Computed values

r²SCAN+U+rVV10 predicts that NiCoSnO5 (P21/c) has a formation energy of -1.37 eV/atom.

r2SCAN gives ScCo2Pt (I4/mmm) a volume of 14.4 Å³/atom.

r²SCAN+rVV10 gives MgTe (P6422) a formation energy of -0.94 eV/atom. In experiments on MgTe (wurtzite (B4), P63mc), the formation enthalpy is -208 kJ/mol, or -1.08 eV/atom (298 K).

r2SCAN predicts that YScMnNiIr (P2/c) has a largest atomic moment of 3.64 μB, a magnetisation of 0.00 T, a size of the spin polarisation at Fermi level of 0.00 % and a lead of parallel spins over the best other order of -61 meV per magnetic atom.

r2SCAN predicts that ZnBe3P2N6 (P1) has a magnetic moment of 0.00 μB/atom.

r2SCAN gives PuCmFe4 (F-43m) a density of 12.01 g/cm³, an energy above competing phases of 36 meV/atom, a cohesive energy of 4.25 eV/atom and a states at Fermi level of 0.87 per eV per atom.

r²SCAN+rVV10 gives LiBiS2 (P-3m1) a density of 5.39 g/cm³, an energy above competing phases of 50 meV/atom and a cohesive energy of 3.39 eV/atom.

AFQMC on cohesion (against r²SCAN) gives Al2MoO6 (P-31m) a correction by AFQMC to the cohesive energy of -0.06 eV per atom.

r2SCAN predicts that strontium hydride iodide (P4/nmm) has a volume of 27.4 Å³/atom. When it is measured, the volume is 26.91 Å³/atom (diffraction).

derived from the RPA on the volume (on r²SCAN's orbitals) gives PtCrO4 (I41md) a density by the RPA of 8.39 g/cm³.

r2SCAN gives LaPd6Si3 (P21/c) a density of 8.64 g/cm³, an energy above competing phases of -12 meV/atom, a cohesive energy of 5.08 eV/atom and a states at Fermi level of 0.40 per eV per atom.

r2SCAN gives a (21-30)-oriented surface of LiFeAlH6 (P312) (no spin) (remark: may be polar) a surface energy of 0.23 J/m2.

r2SCAN gives Mn3Fe4Pd (Fmmm) a magnetic moment of 2.84 μB/atom.

r²SCAN+rVV10 predicts that RuWO6 (C2/m) has a magnetic moment of 0.00 μB/atom.

r²SCAN+rVV10 gives Bi3Se2S2 (C2/m) a magnetic moment of 0.00 μB/atom.

r2SCAN predicts that Co4Pt (I4/m) has a shear modulus of 85 GPa and a Young's modulus of 223 GPa.

r²SCAN+rVV10 gives Mn2(NH3)(NH2)N (P-1) a magnetic moment of 0.00 μB/atom.

HSE06 predicts that Fe9Si3O16 (R3m) has a calculated band gap of 0.99 eV.

HSE06 predicts that LiLu(NO3)4 (I-4) has a magnetic moment of 0.00 μB/atom.

r²SCAN+rVV10 predicts that a (010)-oriented surface of TiSe5 (Cmcm) has a surface energy of 0.15 J/m2.

HSE06 predicts that copper aluminum disulfide (Pna21) has a magnetic moment of 0.00 μB/atom.

r²SCAN+U gives Mg3V5O8 (P42/mmc) a density of 4.80 g/cm³ and an energy above competing phases of 21 meV/atom.

r2SCAN predicts that ZnTi6N4 (Cmcm) has a shear modulus of 128 GPa and a Young's modulus of 320 GPa.

r²SCAN+rVV10 predicts that Sc4Se5 (C2/c) has a formation energy of -1.96 eV/atom.

r²SCAN+rVV10 gives TiAlAs2 (P63/mmc) a volume of 17.9 Å³/atom.

r²SCAN+U predicts that BaTi3O7 (R-3m) has a volume of 11.7 Å³/atom.

DD-RSH-CAM predicts that aluminum phosphate (P21) has a calculated band gap of 9.06 eV. As measured, AlPO4 (phase not stated) has an optical gap of 8.1 eV.

PBEsol predicts that Nb16CrAl7C8 (P-6m2) has a magnetic moment of 0.09 μB/atom.

r2SCAN predicts that Sr2Fe3O6Te (I-42m) has a volume of 20.3 Å³/atom.

r2SCAN predicts that Cs2RbAg3Bi2 (R-3m) has a volume of 38.2 Å³/atom.

r2SCAN predicts that Ni4Si3 (Cmcm) has a magnetic moment of 0.00 μB/atom.

r²SCAN+rVV10 predicts that Cu3Cd2Zn (R-3m) has a shear modulus of 42 GPa and a Young's modulus of 112 GPa.